First-principles data

At the DFT-r2SCAN level, Mn2Mo3O8 in P63mc shows an average volume per atom of 11.4 Å3/atom. Measurements on Mn2Mo3O8 (P63mc) find a volume of 11.48 Å³/atom (293 K, diffraction).